Calculated properties

We ran GGA-PBEsol on ZrNiAl (#189) (ε_biax = -1.5% in the (0001) plane) and found that its strain normal to the (0001) plane is 2.690 %.

When CuO (#186) is calculated with LDA (remark: doubtful: it includes the strain energy of another functional's geometry), the energy relative to the P4/nmm structure is -30.99 meV/atom.

When YScInN3 (#107) is calculated with GGA-PBEsol, the elastic constant C13 is 121.3 GPa, the elastic constant C33 is 276.3 GPa, the elastic constant C44 is 116.7 GPa, the Poisson's ratio (Hill average) is 0.242, the longitudinal speed of sound in a polycrystal is 7.194 km/s and the transverse speed of sound in a polycrystal is 4.195 km/s.

We ran GGA-PBE on SnC (#186) and found that its volume is 16 Å³/atom.

When a sheet of InGaSe2 (+1.6% uniaxial strain in its plane, at right angles to a shortest lattice vector) is calculated with HSE06+D3(BJ) (remark: doubtful), the electron affinity is 4.2 eV.

When TiWO5 (#38) (+2.4% biaxial strain parallel to (010), zero out-of-plane strain) is calculated with GGA-PBE, the mean distance to the nearest neighbour is 1.922 Å and the longest distance from W to its first shell of neighbours is 2.058 Å.

When ordered MgZr0.5Ti0.5S3 (#146) is calculated with PET-OMAD-S (machine-learned potential), the elastic constant C44 is 31.60 GPa, the Poisson's ratio (Hill average) is 0.320, the longitudinal speed of sound in a polycrystal is 6.004 km/s, the transverse speed of sound in a polycrystal is 3.088 km/s and the elastic Debye temperature is 381.5 K.

When Ag3CuI4 (#215) (+2.4% biaxial strain parallel to (110), zero out-of-plane strain) is calculated with GFN1-xTB (tight binding), the hole mass (harmonic mean over directions) is 0.845 m_e, the energy relative to the unstrained cell is 11.17 meV/atom and the mean in-plane stress, positive in tension is 2.087 GPa.

When TiSi (#65) (-2% uniaxial deformation along [001]) is calculated with GGA-PBEsol, the longest distance from Ti to its first shell of neighbours is 2.776 Å and the mean transverse strain is 0.722 %.

We ran revTPSS on a sheet of WMoO6 (+1.5% uniaxial strain along a shortest lattice vector) and found that its hole mass (harmonic mean over directions) is 1.175 m_e.

When α-Ga2O3 (#167) (-1.2% uniaxial deformation along [11-20]) is calculated with vdW-DF-cx, the theoretical smallest direct gap is 2.940 eV. When unstrained Ga2O3 (corundum, R-3c) is measured, the smallest direct gap is 5.32 eV.

When InGaZnO4 (#160) is calculated with GGA-PBEsol, the lattice constant a is 3.318 Å, the lattice constant c is 25.80 Å, the density is 6.359 g/cm³ and the mean distance to the nearest neighbour is 1.985 Å. When InGaZnO4 (amorphous) is measured, the density is 5.9 g/cm³ (film, X-ray reflectivity).

When zinc-blende SiGe (F-43m) (+3.6% biaxial strain in the (110) plane) is calculated with GFN1-xTB (tight binding), the theoretical band gap is 0.2 eV. Measurements on Si0.5Ge0.5 (alloy, amorphous) find an optical gap of 1.45 eV (film, hydrogenated a-Si,Ge:H, about 50 at.% Ge, glow discharge, Tauc plot).

When Cs2PtBr6 (#225) (at the lattice parameters of Cs2PtCl6) is calculated with r²SCAN (remark: without LO-TO splitting), the highest zone-center phonon frequency is 233 cm-1.

We ran GGA-PBE on Hf4NbC5 (#166) and found that its volume is 12 Å³/atom.

When MoSSe (#156) is calculated with HSE06@PBE, the theoretical smallest direct gap is 1.188 eV.

When RbCaMn4Sb4 (P4/mmm) is calculated with GGA-PBE, the lattice constant a is 4.226 Å and the lattice constant c is 14.67 Å.

When CuPt-ordered InP0.5As0.5 (#160) is calculated with GGA-PBEsol (remark: without LO-TO splitting), the highest zone-center phonon frequency is 300 cm-1.

When Pb3Cr2O6 (R-3c) is calculated with r²SCAN, the net magnetic moment is 0.0 μB/atom.

We ran PET-MAD-S 1.6 (machine-learned potential) on ordered Mg0.5Cd0.25Zn0.25O (#123) (at a pressure of 3 GPa) (remark: without LO-TO splitting) and found that its highest zone-center phonon frequency is 594 cm-1.

We ran GGA-PBE on W5Mo2 (#69) (ε_biax = +1.5% in the (100) plane) and found that its lattice constant a is 3.146 Å, its lattice constant b is 4.558 Å, its lattice constant c is 31.96 Å, its density is 16.10 g/cm³, its mean distance to the nearest neighbour is 2.767 Å and its shortest distance from W to its first shell of neighbours is 2.767 Å.

We ran HSEsol on Bi2Te2Se (#166) (ε_biax = -4.5% in the (0001) plane) and found that its theoretical band gap is 0.5 eV. When Bi2Te2Se (R-3m) is measured, the band gap is 0.3 eV (n-type).

When fluorite-type CoSi2 (Fm-3m) (at 6 GPa) is calculated with GGA-PBE, the volume is 12 Å³/atom. When CoSi2 (Fm-3m) at ambient pressure is measured, the volume is 12.87 Å³/atom (diffraction).

We ran LDA on MoCrBi4 (#5) (remark: doubtful: the run may have ended in a false, metastable or unconverged electronic or spin state) and found that its density of states within about 0.4 eV of the Fermi level is 1.371 states/eV per atom and its largest spin moment on one atom is 0.000 μB.

We ran GGA-PBEsol on rock salt TiN (#225) and found that its volume is 9 Å³/atom. In the lab, TiN (Fm-3m) shows a volume of 9.49 Å³/atom (diffraction).

When Hf5CuSn3 (#193) (-1.2% uniaxial deformation along [0001]) is calculated with GGA-PBEsol, the lattice constant a is 8.497 Å, the lattice constant c is 5.676 Å, the density is 12.28 g/cm³, the mean distance to the nearest neighbour is 2.776 Å, the shortest distance from Hf to its first shell of neighbours is 2.646 Å and the longest distance from Hf to its first shell of neighbours is 3.027 Å. Experimentally, unstrained Hf5CuSn3 (P63/mcm) has a = 8.51 Å (X-ray powder diffraction).

We ran r²SCAN on a sheet of NbWO4 and found that its work function is 7.4 eV.

When YAlGa6N8 (#12) is calculated with GGA-PBEsol, the volume is 10 Å³/atom.

When CuRu2P2I2 (#216) (-1% uniaxial deformation along [111]) is calculated with GGA-PBEsol, the density of states within about 0.4 eV of the Fermi level is 0.440 states/eV per atom.

We ran GGA-PBEsol on ordered BaAgP0.5Sb0.5 (#187) (remark: doubtful) and found that its lattice constant c is 8.966 Å.

When Mg2CdZn3O6 (#8) (-1.5% uniaxial deformation along [001]) is calculated with GGA-PBEsol, the mean electron effective mass is 0.20 m_e.

When ordered Ba0.5Sr0.5TiO3 (#6) (ε_biax = +0.8% in the (100) plane) is calculated with rigid-ion Morse (force field), the volume is 13 Å³/atom.